Within PBEsol, BaPb2O3 [C2/c, monoclinic] (under 2 GPa) is found to have a calculated band gap E_g of 1.6 eV. In the lab, unstrained BiInO3 (Pna21) shows a volume of 13.99 Å³/atom (diffraction). BiInO3 [Pna2_1, orthorhombic] ((100) plane strained biaxially by +2.25%) was studied in r2SCAN, where its average volume per atom equals 15 Å^3/atom. Within PBEsol, ScBi2AlGaN5 [Cm, monoclinic] is found to have a Hill-averaged shear modulus G_H of 34.57 GPa, an aggregate Young's modulus Y (VRH) of 94.59 GPa, a ν_VRH of 0.368, a longitudinal wave velocity of the polycrystalline aggregate of 4.813 km s⁻¹, a shear sound speed (polycrystalline) of 2.199 km s⁻¹ and a θ_D from the mean sound velocity of 301.7 K. Measurements on SiO2 (amorphous) find a formation enthalpy of -903.49 kJ/mol (298.15 K). pyrite-type SiO2 was studied in RPA@r2SCAN, where its heat of formation equals -2.6 eV atom⁻¹. In the lab, CO2 (solid, Pa-3) shows a Young's modulus of 13.12 GPa (80 K). CO2 [I-42d, tetragonal] was studied in HSE06, where its calculated smallest valence-to-conduction band gap at the same k-point equals 10.42 eV, its Hill-averaged shear modulus G_H equals 140.7 GPa, its aggregate Young's modulus Y (VRH) equals 327.0 GPa, its elastic stiffness c11 equals 342.6 GPa, its elastic stiffness c12 equals -24.48 GPa and its elastic stiffness c13 equals 130.6 GPa. Cu2CdSiSe2Te2 [C2, monoclinic] (-3% strain along [001], no Poisson relaxation) was studied in PBEsol, where its electron band mass equals 0.07 mₑ. ordered Ta0.8Nb0.2C [I4/m, tetragonal] was studied in SevenNet-l3i5 (machine-learned potential), where its average volume per atom equals 11 Å^3/atom. Within r2SCAN, TaNi2 [Fd-3m, cubic] is found to have a bulk modulus B_0 of 246 GPa. Within HSE06, Co15AgSn4 [P4/mmm, tetragonal] (remark: doubtful) is found to have a heat of formation of -0.1 eV atom⁻¹. Within SevenNet-l3i5 (machine-learned potential), Pd2Pb [P6_3/mmc, hexagonal] ((0001) plane strained biaxially by +1%) is found to have an average volume per atom of 19 Å^3/atom. SrAsH [R3m, rhombohedral] ((0001) plane strained biaxially by +1.5%) was studied in WC, where its calculated band gap E_g equals 0.7 eV. Within r2SCAN0, C6H16CoN10O8 [P-1, triclinic] ((001) plane strained biaxially by +1.2%) is found to have a maximum atom-resolved spin moment of 2.795 μB. Within PBEsol, Ta7In [Cmmm, orthorhombic] (under 3 GPa) is found to have an average volume per atom of 18 Å^3/atom. Within PBEsol, TaGeSe2 [P6_3/mmc, hexagonal] is found to have a near-Fermi-level density of states (DOS, window half-width ≈ 0.2 eV) of 0.421 states/eV per atom, a Hill-averaged shear modulus G_H of 31.71 GPa, an aggregate Young's modulus Y (VRH) of 83.08 GPa, an elastic stiffness c11 of 143.0 GPa, an elastic stiffness c12 of 37.57 GPa and an elastic stiffness c13 of 26.08 GPa. Within r2SCAN, Hf4MgN2Se [P-6m2, hexagonal] is found to have a near-Fermi-level density of states (DOS, window half-width ≈ 0.2 eV) of 0.397 states/eV per atom. Fe5Si [P-3m1, trigonal] was studied in PBEsol, where its average volume per atom equals 11 Å^3/atom.